First-principles data

crystal & symmetry & case & method & result & measured \\
\hline
CrSnInCl$_{6}$ & P3, #143 & +4.5% shear deformation between [1$\bar{1}$00] and [11$\bar{2}$0] & TASK & net magnetic moment μ 0.33 μ_B/atom & - \\
niobium pentoxide & Pnma, #62 & - & PET-OMat-S (machine-learned potential) & cell volume per atom 14.9 Å^3/atom & Nb2O5 (C2/c): volume 11.91 Å³/atom (diffraction) \\
silver selenide & Pn$\bar{3}$m, #224 & - & HSE06 hybrid DFT & theoretical E$_{g}$ (direct) 2.419 eV & Ag2Se (P212121): band gap 0.07 eV (approximate) \\
TlSbTe2 & R-3m & at 3 GPa & mBEEF & cell volume per atom 30.9 Å^3/atom & TlSbTe2 (R-3m) at ambient pressure: volume 32.93 Å³/atom (diffraction) \\